Calculated properties

Calculations on tetragonal potassium azide in I4/mcm with revPBE+D3 yield a computed band gap Eg of 4.3 eV. Experimentally, AgF (Fm-3m) has a band gap of 2.8 eV (4.8 K). With AM05, we obtain for rock salt silver fluoride a computed band gap Eg of 0.0 eV. With B3LYP, we obtain for cadmium antimonide (CdSb) in Pbca an effective isotropic shear modulus μ of 20.5 GPa, an isotropic Young's modulus of 51.4 GPa, a polycrystalline Poisson's ratio ν of 0.255, an elastic tensor component C11 of 52.7 GPa, an elastic tensor component C12 of 25.4 GPa and an elastic tensor component C13 of 19.7 GPa. In the lab, Li(H2SeO3)(HSeO3) (Pc) shows a formation enthalpy of -1371.7 kJ/mol (single crystal, 298.15 K, solution calorimetry). Calculations on lithium trihydrogen selenite (Li(H2SeO3)(HSeO3)) in Pc with HSE06+D3 yield a formation energy per atom of -1.1 eV/atom.